Simulation summary

Task: estimate the r²SCAN+rVV10 result for C$_{18}$H$_{14}$O$_2$S$_2$ in P$\bar{1}$ (at 4 GPa) (remark: doubtful).
Answer: average electron effective mass 0.89 m0

Task: estimate the r2SCAN result for Hf2Pt3Mn3 in Pmmm.
Answer: magnetic moment 1.12 μB per atom

Task: estimate the HSE06 result for MoS2 in P-6m2 (at 2 GPa).
Answer: computed E$_{gap}$ 1.44 eV

Q: What does PBEsol give for GaSc$_3$In$_2$N$_6$ in Pm?
A: The reciprocal of the direction-averaged inverse hole effective mass is 0.491 m0.

Task: estimate the vdW-DF-cx result for Cu$_4$Y$_3$Ge$_4$ in Immm.
Answer: density of states N(E) averaged over approximately E$_F$ ± 0.4 eV 0.244 states/eV per atom

Q: What does rVV10 give for C$_{12}$H$_8$N$_2$Te$_4$ in P$\bar{1}$ (+2% biaxial strain in the (001) plane)?
A: The density of states N(E) averaged over approximately E$_F$ ± 0.4 eV is 0.108 states/eV per atom, the energy relative to the unstrained structure is 0.838 meV atom⁻¹ and the avg. in-plane stress (+ = tension) is 0.453 GPa.

Q: What does rev-vdW-DF2 give for Zr$_3$HfSi$_2$Ge$_2$ in Pm?
A: The density of states N(E) averaged over approximately E$_F$ ± 0.2 eV is 0.259 states/eV per atom.

Q: What does MACE-MPA-0 (machine-learned potential) give for Co$_4$ReTi in F$\bar{4}$3m?
A: The Voigt–Reuss–Hill shear modulus is 97.56 GPa, the VRH-averaged elastic modulus E is 254.7 GPa, the elastic constant C$_{11}$ is 328.6 GPa, the elastic constant C$_{12}$ is 162.8 GPa, the elastic constant C$_{44}$ is 108.8 GPa and the ν (Hill average) is 0.305.

Q: What does PET-OMat-S (machine-learned potential) give for Ir$_4$RuFe in P2/m?
A: The E$_f$ is -0.01 eV/atom.

Task: estimate the r2SCAN result for BiInS$_2$ in C2/m (at 1.5 GPa).
Answer: density of states N(E) averaged over approximately E$_F$ ± 0.2 eV 0.128 states/eV per atom

Task: estimate the r2SCAN result for BiO$_2$ in P4$_2$/mnm (started as rutile).
Answer: mean atomic volume 15.4 Å³/atom
Experiment gives BiO2 (P21/m) a volume of 23.80 Å³/atom (298 K, diffraction).

Q: What does r2SCAN give for GeC in P3m1 (at 20 GPa)?
A: The min. optical phonon freq. at Γ (imag. as negative) is 103.5 1/cm.

Q: What does MACE-MPA-0 (machine-learned potential) give for Ca3TiAl2O9 in P-3m1?
A: The mean atomic volume is 11.0 Å³/atom.

Q: What does SevenNet-0 (machine-learned potential) give for Pt$_2$Hf in I4/mmm?
A: The min. optical phonon freq. at Γ (imag. as negative) is 73.66 1/cm.

Q: What does r2SCAN give for ZnAg$_2$Au$_3$ in Cmmm (-1% uniaxial strain along [100])?
A: The mean atomic volume is 16.9 Å³/atom.

Task: estimate the HSE06 result for MnFe2Co4Pt2 in P3m1 (-1% biaxial strain in the (0001) plane) (remark: doubtful: the cells may be in different spin or electronic states, so their differences needn't come from the stated change).
Answer: density of states N(E) averaged over approximately E$_F$ ± 0.2 eV 0.314 states/eV per atom, spin polarization near E$_F$ -23.49 % and largest single-site spin moment (m$_{max}$) 3.639 μ_B

Task: estimate the PBEsol result for Co5Pd2Ni5 in C2/m (-1% biaxial strain in the (010) plane).
Answer: density of states N(E) averaged over approximately E$_F$ ± 0.4 eV 1.152 states/eV per atom, spin polarization near E$_F$ -65.98 %, largest single-site spin moment (m$_{max}$) 1.733 μ_B, energy relative to the unstrained structure 2.148 meV atom⁻¹ and avg. in-plane stress (+ = tension) -3.066 GPa

Q: What does PBEsol give for monoclinic PbN₃Cl in P2₁/m?
A: The min. optical phonon freq. at Γ (imag. as negative) is 35.56 1/cm, the ⟨ε$_∞$⟩ is 5.515, the threshold energy for strong absorption (10 per micrometer) is 2.856 eV, the 589 nm reflectivity is 22.34 %, the index of refraction n for 589 nm light is 2.793 and the extinction coefficient k at 589 nm is 0.000.

Q: What does MS-B86bl give for TiCoNi in I4mm (at 7.5 GPa)?
A: The density of states N(E) averaged over approximately E$_F$ ± 0.2 eV is 0.554 states/eV per atom, the ⟨v$_F$⟩ is 2.616 10⁵ m/s, the spin polarization near E$_F$ is 17.52 % and the largest single-site spin moment (m$_{max}$) is 1.226 μ_B.

Q: What does rVV10 give for TaZr$_5$Ge$_4$ in P4/m (+2% biaxial strain in the (001) plane) (remark: doubtful: the k-mesh, or the interpolation on it, may be too coarse)?
A: The density of states N(E) averaged over approximately E$_F$ ± 0.2 eV is 0.658 states/eV per atom.

Q: What does OFR2 give for Mo$_2$TiSi$_2$C$_5$ in P3m1?
A: The E$_f$ is 0.04 eV/atom.

Q: What does r2SCAN give for Ag$_3$TeSe$_4$ in Cmmm (+0.5% uniaxial strain along [001])?
A: The mean atomic volume is 22.1 Å³/atom.

Q: What does r²SCAN+rVV10 give for TiMn$_2$ZnO$_6$ in R3 (+1.5% biaxial strain in the (0001) plane, other dimensions held) (remark: doubtful)?
A: The reciprocal of the direction-averaged inverse hole effective mass is 3.409 m0.

Task: estimate the HSE06 result for Ag$_2$YSi$_2$ in I4/mmm.
Answer: computed E$_{gap}$ 0.00 eV